According to GW (G0W0 from r2SCAN), MgTe (R3m) has a computed minimum direct energy gap of 4.15 eV, a quasi-particle pole strength at the valence band top of 0.79, a quasiparticle weight at the conduction band minimum of 0.81, a computed band gap with SOC of 3.89 eV and a computed minimum direct band gap with spin-orbit coupling of 3.89 eV. In the lab, MgTe (F-43m) shows a band gap of 3.5 eV (quoted in the Experimental column of Table 1) and a band gap of 3.67 eV (2 K).

According to r2SCAN shifted to the HSE06 gap, Ba2MnNpS6 (C2/m, #12) has a n(0) of 4.11, an optical dielectric constant of 16.9, a n(589 nm) of 2.83, a birefringence Δn at long wavelengths of 0.119, a double refraction for 589 nm light of 0.373 and a direct absorption onset at α = 1 μm⁻¹ of 0.46 eV.